Computed values

| Crystal | Symmetry | Functional | Result | experiment |
|---|---|---|---|---|
| RbTl2I3 | Fmmm | GGA-PBE | energy of formation -0.9 eV per atom | - |
| RaBiCuS3 | Cmcm | r²SCAN | calculated band gap 1.7 eV | - |
| TiCoH6 | F-43m | r²SCAN | net moment 0.0 μB per atom | - |
| Hf3Pt4Sb4 | I-42m | r²SCAN | volume 23 Å³ per atom | - |
| CaGe2Cl4 | P-3m1 | HSE | calculated least direct gap 1.19 eV | - |
| RhPb | Pm-3m | r²SCAN | energy of formation 0.1 eV per atom | RhPb (P6/mmm): formation enthalpy -33 kJ/mol (high-temperature direct synthesis calorimetry) |
| MnTaO4 | P2/c | GGA-PBE | density 7.43 g/cm³; energy above competing phases 26 meV/atom; cohesive energy 6.40 eV/atom | - |
| K3Ta3O6(BO3)2 | P-62m | HSE | energy of formation -2.7 eV per atom | - |
| Ba3Mn4Ni2P6 | I4/mmm | r²SCAN | largest atomic moment 3.67 μB; magnetisation 0.00 T; size of the spin polarisation at Fermi level 0.0 %; lead of parallel spins over the best other order -512 meV per magnetic atom | - |
| Cs4SrLa2As4 | I222 | the learned potential PET-MAD, at its own relaxed structure and not DFT's | volume in a learned potential, at its own relaxed structure 42.70 Å³ per atom; formation energy in a learned potential, at its own relaxed structures -0.993 eV per atom; energy above rivals in a learned potential, at its own relaxed structures 98 meV per atom | - |
| RbHgCl3 | P4/mmm | r²SCAN+rVV10 | density 4.73 g/cm³; energy above competing phases 7 meV/atom; cohesive energy 2.57 eV/atom | - |
| LaBC5 | C2 | r²SCAN | density 4.29 g/cm³; energy above competing phases -17 meV/atom; cohesive energy 7.16 eV/atom; states at Fermi level 0.24 per eV per atom | - |